Q: What does HSE give for rutile-type zirconium oxide in P4<sub>2</sub>/mnm (biaxially strained by +3.6% in the (001) plane, cell otherwise fixed)?
A: The computed smallest direct gap is 5.112 eV.
In experiments on unstrained ZrO2 (monoclinic, P21/c), the smallest direct gap is 5.3 eV (electron energy loss spectroscopy).

Task: estimate the GGA-PBE result for orthorhombic Al<sub>4</sub>Cu<sub>2</sub>NiPt in Pmmm (ε<sub>biax</sub> = -1% in the (001) plane).
Answer: volume 13.4 Å³ per atom

Task: estimate the PBE+D3 result for trigonal Ga<sub>4</sub>SeS<sub>3</sub> in P3m1 (ε<sub>biax</sub> = +0.8% in the (0001) plane).
Answer: directionally averaged hole effective mass (harmonic mean) 0.323 m_e

Task: estimate the GGA-PBEsol result for CrOsHgZn in P4mm (at 8 GPa).
Answer: mean density of states in a window of roughly ±0.2 eV centred on E<sub>F</sub> 0.903 states/eV per atom, mean magnitude of the group velocity on the Fermi surface 2.649 10⁵ m/s, spin polarization near the Fermi level 50.06 % and largest atomic spin magnetic moment 2.901 Bohr magnetons